Calculated properties

RuNiSi4 (R-3m)
functional: PET-OMat-S (machine-learned potential)
shear modulus (VRH average): 31.96 GPa
Young's modulus E in the Hill approximation: 89.52 GPa
elastic constant C11: 185.3 GPa
elastic constant C12: 132.1 GPa
elastic constant C13: 123.9 GPa
elastic constant C33: 226.5 GPa

Ge₂MgO₆Zn (R3)
functional: MACE-MPA-0 (machine-learned potential)
shear modulus (VRH average): 72.70 GPa
Young's modulus E in the Hill approximation: 189.2 GPa
elastic constant C11: 324.0 GPa
elastic constant C12: 133.6 GPa
elastic constant C13: 74.48 GPa
elastic constant C33: 246.3 GPa

ordered Hg₀.₃₇₅Zn₀.₆₂₅Te (P3m1)
functional: PET-OMat-S (machine-learned potential)
shear modulus (VRH average): 17.54 GPa
Young's modulus E in the Hill approximation: 45.62 GPa
elastic constant C11: 61.21 GPa
elastic constant C12: 29.01 GPa
elastic constant C13: 21.79 GPa
elastic constant C33: 76.12 GPa

ordered HgS₀.₅Se₀.₅ (P3m1)
functional: GGA-PBEsol
remark: doubtful
shear modulus (VRH average): 13.90 GPa
Young's modulus E in the Hill approximation: 38.45 GPa
elastic constant C11: 73.58 GPa
elastic constant C12: 49.56 GPa
elastic constant C13: 39.68 GPa
elastic constant C33: 87.76 GPa

LiPt₇ (Fm3̄m), keeping the Pt₇Cu lattice
functional: PET-OMat-S (machine-learned potential)
shear modulus (VRH average): 68.42 GPa
Young's modulus E in the Hill approximation: 184.6 GPa
elastic constant C11: 267.7 GPa
elastic constant C12: 172.1 GPa
elastic constant C44: 87.04 GPa
Hill-averaged Poisson ratio: 0.349

Hf3Zr2S10 (P-3m1)
functional: MACE-MPA-0+D3(BJ) (machine-learned potential)
shear modulus (VRH average): 24.68 GPa
Young's modulus E in the Hill approximation: 62.83 GPa
elastic constant C11: 156.3 GPa
elastic constant C12: 33.29 GPa
elastic constant C13: 14.10 GPa
elastic constant C33: 48.85 GPa

YPaO4 (I41/amd)
functional: MACE-MPA-0+D3(BJ) (machine-learned potential)
shear modulus (VRH average): 75.69 GPa
Young's modulus E in the Hill approximation: 202.1 GPa
elastic constant C11: 388.9 GPa
elastic constant C12: 100.5 GPa
elastic constant C13: 110.0 GPa
elastic constant C33: 423.0 GPa

KLaCo2O6 (P4/mmm)
functional: MACE-MPA-0 (machine-learned potential)
shear modulus (VRH average): 50.40 GPa
Young's modulus E in the Hill approximation: 134.3 GPa
elastic constant C11: 205.6 GPa
elastic constant C12: 75.09 GPa
elastic constant C13: 113.5 GPa
elastic constant C33: 188.5 GPa

YSc2In2N5 (R-3m)
functional: MACE-MPA-0 (machine-learned potential)
shear modulus (VRH average): 93.80 GPa
Young's modulus E in the Hill approximation: 235.0 GPa
elastic constant C11: 335.6 GPa
elastic constant C12: 107.9 GPa
elastic constant C13: 81.27 GPa
elastic constant C33: 239.5 GPa

barium aluminum tantalate (P4/mmm)
functional: MACE-MPA-0 (machine-learned potential)
shear modulus (VRH average): 96.42 GPa
Young's modulus E in the Hill approximation: 237.7 GPa
elastic constant C11: 284.6 GPa
elastic constant C12: 96.76 GPa
elastic constant C13: 100.2 GPa
elastic constant C33: 191.3 GPa

FeNi2B3 (C2/m)
functional: MACE-MPA-0 (machine-learned potential)
shear modulus (VRH average): 109.7 GPa
Young's modulus E in the Hill approximation: 284.2 GPa

L12 HfRh₃
functional: PET-OMat-S (machine-learned potential)
shear modulus (VRH average): 107.0 GPa
Young's modulus E in the Hill approximation: 276.0 GPa
elastic constant C11: 310.5 GPa
elastic constant C12: 172.1 GPa
elastic constant C44: 143.4 GPa
Hill-averaged Poisson ratio: 0.289

CrHfN2 (P4/mmm)
functional: SevenNet-l3i5 (machine-learned potential)
shear modulus (VRH average): 73.99 GPa
Young's modulus E in the Hill approximation: 201.3 GPa
elastic constant C11: 330.9 GPa
elastic constant C12: 193.4 GPa
elastic constant C13: 170.1 GPa
elastic constant C33: 446.5 GPa

aluminium phosphide (R3̄m)
functional: GFN1-xTB (tight binding)
shear modulus (VRH average): 26.01 GPa
Young's modulus E in the Hill approximation: 67.52 GPa
elastic constant C11: 83.20 GPa
elastic constant C12: 34.29 GPa
elastic constant C13: 35.83 GPa
elastic constant C33: 135.7 GPa

rutile hafnia
functional: PET-MAD-S 1.6 (machine-learned potential)
shear modulus (VRH average): 108.7 GPa
Young's modulus E in the Hill approximation: 280.5 GPa
elastic constant C11: 283.4 GPa
elastic constant C12: 192.5 GPa
elastic constant C13: 155.9 GPa
elastic constant C33: 461.3 GPa
expt.: HfO2 (P21/c): shear modulus = 109.2 GPa (powder, sonic resonance at room temperature); HfO2 (monoclinic, P21/c): Young's modulus = 240 GPa (298 K)

Co₂HgTi (Fm3̄m), keeping the TiCo₂Sn lattice
functional: PET-OMat-S (machine-learned potential)
shear modulus (VRH average): 39.81 GPa
Young's modulus E in the Hill approximation: 109.7 GPa
elastic constant C11: 180.6 GPa
elastic constant C12: 133.4 GPa
elastic constant C44: 56.53 GPa
Hill-averaged Poisson ratio: 0.377

AlGa₃NP₃ (R3m)
functional: PET-OMAD-S (machine-learned potential)
shear modulus (VRH average): 54.34 GPa
Young's modulus E in the Hill approximation: 137.2 GPa
elastic constant C11: 173.9 GPa
elastic constant C12: 56.85 GPa
elastic constant C13: 52.17 GPa
elastic constant C33: 197.6 GPa

In₂N₃Y (C2/c)
functional: PET-OMat-S (machine-learned potential)
shear modulus (VRH average): 88.63 GPa
Young's modulus E in the Hill approximation: 224.5 GPa
Hill-averaged Poisson ratio: 0.267
vL (polycrystal): 6.168 km s⁻¹
isotropic aggregate VS: 3.479 km s⁻¹
Debye temperature ΘD from the average sound velocity: 482.4 K

Cd3SSeTe (P3m1)
functional: SevenNet-0 (machine-learned potential)
shear modulus (VRH average): 11.68 GPa
Young's modulus E in the Hill approximation: 31.99 GPa
elastic constant C11: 57.41 GPa
elastic constant C12: 31.80 GPa
elastic constant C13: 30.61 GPa
elastic constant C33: 67.89 GPa

As₄B₃In (P4̄3m)
functional: GGA-PBEsol
remark: doubtful
shear modulus (VRH average): 57.58 GPa
Young's modulus E in the Hill approximation: 145.8 GPa
elastic constant C11: 168.5 GPa
elastic constant C12: 71.64 GPa
elastic constant C44: 64.64 GPa
Hill-averaged Poisson ratio: 0.266

CsKTe (F4̄3m)
functional: r²SCAN+D4
shear modulus (VRH average): 3.99 GPa
Young's modulus E in the Hill approximation: 10.85 GPa
elastic constant C11: 19.87 GPa
elastic constant C12: 9.17 GPa
elastic constant C44: 3.28 GPa

AlGa2N3 (Imm2), at 8 GPa
functional: GGA-PBEsol
shear modulus (VRH average): 111.3 GPa
Young's modulus E in the Hill approximation: 286.9 GPa
Hill-averaged Poisson ratio: 0.288
vL (polycrystal): 8.313 km s⁻¹
isotropic aggregate VS: 4.533 km s⁻¹

Co₅Zn₈ (I4̄3m)
functional: PET-OMat-S (machine-learned potential)
shear modulus (VRH average): 43.26 GPa
Young's modulus E in the Hill approximation: 116.1 GPa
elastic constant C11: 173.7 GPa
elastic constant C12: 97.02 GPa
elastic constant C44: 46.88 GPa

Cd₃S₅Se₃Zn₅ (Cm)
functional: SevenNet-0 (machine-learned potential)
shear modulus (VRH average): 20.12 GPa
Young's modulus E in the Hill approximation: 54.00 GPa